Calculated properties

When AlAs (F-43m) is measured, the Debye temperature is 417 K (cubic, 300 K). When zinc-blende AlAs is calculated with HSEsol, the T_Debye is 402 K.
As measured, CuBiOSe (P4/nmm) has a Debye temperature of 243 K (polycrystal, from elastic constants, from ultrasonic speeds of sound). We ran B3LYP on CuBiOSe (#129) and found that its T_Debye is 190 K.
When Ni12Yb2P7 (#174) is calculated with r2SCANh, the T_Debye is 414 K.
When Os4LaSb12 (Im-3) is measured, the Debye temperature is 270 K (single crystal, calorimetric, relaxation calorimetry). We ran DFT-r2SCAN on filled skutterudite Os4LaSb12 and found that its T_Debye is 289 K.
In the lab, AlP (F-43m) shows a Debye temperature of 687 K (300 K). We ran HSE06+D3 on cubic AlP and found that its T_Debye is 564 K.
In experiments on RbF (Fm-3m), the Debye temperature is 228 K. We ran PBE0 on rock-salt RbF (#225) and found that its T_Debye is 224 K.
In the lab, GaSb (F-43m) shows a Debye temperature of 266 K (zincblende, 300 K). When zinc-blende GaSb is calculated with r2SCAN0, the T_Debye is 286 K.
Experiment gives MnF2 (P42/mnm) a Debye temperature of 397.6 K (rutile, 298 K, from elastic constants, from Hill average sound velocities at room temperature, resonance). When rutile MnF2 (#136) is calculated with r2SCAN0, the T_Debye is 403 K.
Measurements on Nd2Zr2O7 (Fd-3m) find a Debye temperature of 514 K (pyrochlore, powder, calorimetric, heat capacity). When Nd2Zr2O7 (Fd-3m) is calculated with B3LYP, the T_Debye is 530 K.
When ZrSiS (P4/nmm) is calculated with r2SCAN0, the T_Debye is 589 K.
Experimentally, WCaO4 (I41/a) has a Debye temperature of 355 K. We ran B3LYP on scheelite-type WCaO4 and found that its T_Debye is 341 K.
When Os (P63/mmc) is measured, the Debye temperature is 500 K (low-temperature value). When Os (#194) is calculated with r2SCANh, the T_Debye is 496 K.